Calculations on Mg3Pt2 (space group P-3m1) with DFT (PBEsol) yield a density of states within about 0.2 eV of the Fermi energy of 0.384 states/eV per atom, a polycrystalline shear modulus in the Voigt-Reuss-Hill approximation of 39.91 GPa, an isotropic Young's modulus in the Voigt–Reuss–Hill (VRH) scheme of 104.8 GPa, a C11 of 143.1 GPa, a C12 of 72.83 GPa and a C13 of 58.22 GPa. With r2SCAN meta-GGA, we obtain for Au2Ga (space group Fm-3m) a density of states within about 0.2 eV of the Fermi energy of 0.337 states/eV per atom, a ⟨v_F⟩ of 13.09 10⁵ m/s, a polycrystalline shear modulus in the Voigt-Reuss-Hill approximation of 10.06 GPa, an isotropic Young's modulus in the Voigt–Reuss–Hill (VRH) scheme of 29.31 GPa, a C11 of 119.1 GPa and a C12 of 109.4 GPa. With r2SCAN meta-GGA, we obtain for Cd2MoZn4 (space group I4/mmm) (remark: doubtful: the average over energy may be far from the value at the Fermi level itself, and can even change the other way) a density of states within about 0.2 eV of the Fermi energy of 0.614 states/eV per atom. With WC, we obtain for BaCuO6Se (space group P312) (at the lattice parameters of BaCuTeO6) a density of states within about 0.2 eV of the Fermi energy of 0.586 states/eV per atom. Calculations on CLaPRu2 (space group Cmcm) with OFR2 yield a density of states within about 0.2 eV of the Fermi energy of 0.352 states/eV per atom. With DFT (PBEsol), we obtain for Ge2Nb3SiTi3 (space group P-62m) a density of states within about 0.2 eV of the Fermi energy of 0.801 states/eV per atom. Calculations on Al4Hf2Y (space group I4/mmm) ((001) biaxial strain, ε = +1.6%) with HSE06 hybrid DFT yield a density of states within about 0.2 eV of the Fermi energy of 0.535 states/eV per atom. With r2SCAN meta-GGA, we obtain for cubic NZr a density of states within about 0.2 eV of the Fermi energy of 0.323 states/eV per atom, a ⟨v_F⟩ of 10.47 10⁵ m/s, a polycrystalline shear modulus in the Voigt-Reuss-Hill approximation of 159.3 GPa, an isotropic Young's modulus in the Voigt–Reuss–Hill (VRH) scheme of 397.9 GPa, a C11 of 557.7 GPa and a C12 of 117.0 GPa. In the lab, it shows a shear modulus of 157 GPa (cubic rocksalt), a Young's modulus of 510 GPa (fcc), a C11 of 471 GPa (295 K, neutron scattering) and a C12 of 88 GPa (295 K, neutron scattering). With DFT (PBEsol), we obtain for Mo2PtRh (space group Cmmm) a density of states within about 0.2 eV of the Fermi energy of 0.754 states/eV per atom and a ⟨v_F⟩ of 4.526 10⁵ m/s. With r2SCAN meta-GGA, we obtain for As5BGa2In2 (space group R3m) a density of states within about 0.2 eV of the Fermi energy of 0.030 states/eV per atom. Calculations on CoIn3Pt2 (space group P-3m1) with HSE06 hybrid DFT yield a density of states within about 0.2 eV of the Fermi energy of 0.229 states/eV per atom, a spin polarisation of the electronic states near the Fermi level of -6.01 % and a maximum local spin moment of 1.913 Bohr magnetons. Calculations on F6KRe (space group Fm-3m) (+2% [110] uniaxial strain) with DFT (PBEsol) (remark: doubtful: the average over energy may be far from the value at the Fermi level itself, and can even change the other way) yield a density of states within about 0.2 eV of the Fermi energy of 1.018 states/eV per atom. With DFT (PBEsol), we obtain for AgAlInSc (space group Pmmm) a density of states within about 0.2 eV of the Fermi energy of 0.525 states/eV per atom and a ⟨v_F⟩ of 6.158 10⁵ m/s. With r2SCAN meta-GGA, we obtain for PuTe (space group Pm-3m) a density of states within about 0.2 eV of the Fermi energy of 0.897 states/eV per atom, a ⟨v_F⟩ of 2.058 10⁵ m/s, a spin polarisation of the electronic states near the Fermi level of 99.61 %, a polycrystalline shear modulus in the Voigt-Reuss-Hill approximation of 31.93 GPa, an isotropic Young's modulus in the Voigt–Reuss–Hill (VRH) scheme of 81.64 GPa and a C11 of 97.45 GPa. With r2SCAN meta-GGA, we obtain for CoNiSi2 (space group P21) ((010) biaxial strain, ε = +1.2%) (remark: doubtful: the average over energy may be far from the value at the Fermi level itself, and can even change the other way) a density of states within about 0.2 eV of the Fermi energy of 0.387 states/eV per atom. With PBEsol+D3(BJ)-ATM+SOC, we obtain for U2W (space group I4/mmm) a density of states within about 0.2 eV of the Fermi energy of 2.254 states/eV per atom and a ⟨v_F⟩ of 2.083 10⁵ m/s.